First-principles data

Within OFR2, Na$_2$SnZrSe$_4$ (space group P2/m, #10) is found to have a cell volume per atom of 24.0 A^3/atom.

In the lab, ZnS (F-43m) shows a volume of 19.84 Å³/atom (diffraction). Within PBEsol, zinc-blende ZnS is found to have a cell volume per atom of 19.2 A^3/atom.

HfVW$_2$ (space group Cmmm, #65) was studied in PBEsol, where its cell volume per atom equals 16.0 A^3/atom.

HfNiSi2 (space group Pmn21) was studied in HSE06, where its cell volume per atom equals 14.0 A^3/atom.

Within r²SCAN, Li2InAlSe4 (space group I-42m) is found to have a cell volume per atom of 24.4 A^3/atom.

TaPt (space group P4/mmm, #123) was studied in PET-OMAD-S (machine-learned potential), where its cell volume per atom equals 15.9 A^3/atom.

NaBiTi$_2$O$_6$ (bismuth sodium titanate) (space group P4mm, #99) was studied in r2SCAN+D3(BJ)-ATM, where its cell volume per atom equals 12.4 A^3/atom.

MgTl2Te4 (space group R-3m) was studied in LDA, where its cell volume per atom equals 34.2 A^3/atom.

Co3NiSi8 (space group Pm-3m) (+4.5% biaxial strain in the (110) plane) was studied in HISS, where its cell volume per atom equals 12.8 A^3/atom.

Within PET-MAD-S 1.6 (machine-learned potential), Ge3Si2C (space group I-4m2) is found to have a cell volume per atom of 18.0 A^3/atom.

CaAg$_2$S$_2$ (space group P$\bar{3}$m1, #164) was studied in LDA, where its cell volume per atom equals 19.1 A^3/atom.

Ba$_2$Zn$_3$S$_5$ (space group Cmmm, #65) was studied in MACE-MPA-0 (machine-learned potential), where its cell volume per atom equals 25.9 A^3/atom.